1. wurtzite beryllia, under biaxial strain of +2.4% in the (101̄0) plane: Tersoff (force field) volume 8 Å³ per atom [measured: unstrained BeO (P63mc): volume = 6.90 Å³/atom (diffraction)]
2. NbTaSb₂O₁₀ (Pm), under biaxial strain of +1.2% in the (001) plane: PET-MAD-S 1.6 (machine-learned potential) volume 14 Å³ per atom
3. cubic aluminum trifluoride: PBE volume 12 Å³ per atom [measured: AlF3 (R-3c): volume = 10.90 Å³/atom (diffraction)]
4. AlGaSb₂ (P4̄m2), +1% uniaxial strain parallel to [110]: PBE volume 30 Å³ per atom
5. YSc2InN4 (I-4m2), +1.2% biaxial strain in the (110) plane: PET-OMat-S (machine-learned potential) volume 13 Å³ per atom
6. MnCdTe₂ (P3m1): LDA (remark: not the ground state) volume 32 Å³ per atom
7. NiPdPtFe (Cmmm): PBE volume 14 Å³ per atom
8. WTiO₅ (I4mm), under 12 GPa pressure: PET-MAD-S 1.6+D3(BJ) (machine-learned potential) volume 16 Å³ per atom
9. Sr2HfZrO6 (Fm-3m): PBE volume 14 Å³ per atom
10. PbSi₅C₆ (P3m1): PBE volume 12 Å³ per atom
11. Sr2TiNbSe6 (P-3m1): PBEsol volume 24 Å³ per atom
12. Ta5VC6 (P-3m1), +3% uniaxial strain along [11-20]: PET-OMat-S (machine-learned potential) volume 11 Å³ per atom
13. GeSi₂N₄ (R3m), -1.5% uniaxial strain parallel to [0001]: PET-OMat-S (machine-learned potential) volume 9 Å³ per atom
14. Li2CdSiO4 (C2/m): PBEsol volume 10 Å³ per atom [measured: Li2CdSiO4 (Pnma): volume = 11.11 Å³/atom (diffraction)]
15. Al₈CuCoRh₂Ru₄ (Cmmm): SevenNet-l3i5 (machine-learned potential) volume 13 Å³ per atom
16. PdPtSi (Amm2), under biaxial strain of -0.8% in the (001) plane: PBEsol volume 14 Å³ per atom
17. MgGeAs₂ (magnesium germanium arsenide) (Pna2₁): PET-OMat-S (machine-learned potential) volume 26 Å³ per atom
18. ZrHf₄C₄P (R3m): MACE-MPA-0 (machine-learned potential) volume 14 Å³ per atom
19. HgTi3 (Pm-3m): LDA volume 16 Å³ per atom [measured: volume = 18.07 Å³/atom (diffraction)]
20. B27 titanium monosilicide, under biaxial strain of -0.8% in the (010) plane: PET-MAD-S 1.6 (machine-learned potential) volume 15 Å³ per atom
21. GeO₂ (germanium oxide) (C2/c), under biaxial strain of +1% in the (001) plane: PBEsol volume 16 Å³ per atom [measured: unstrained GeO2 (P42/mnm): volume = 9.21 Å³/atom (diffraction)]
22. CdS (cadmium(II) sulfide) (P6₃mc), under 3 GPa pressure: PET-MAD-S 1.6 (machine-learned potential) volume 24 Å³ per atom [measured: CdS (F-43m) at ambient pressure: volume = 24.81 Å³/atom (diffraction)]
23. InN (indium(III) nitride), under biaxial strain of -2.4% in the (112̄0) plane: MACE-MPA-0 (machine-learned potential) volume 16 Å³ per atom [measured: unstrained InN (P63mc): volume = 15.39 Å³/atom (diffraction)]
24. KNbO3 (Amm2): LDA volume 12 Å³ per atom [measured: volume = 12.94 Å³/atom (diffraction)]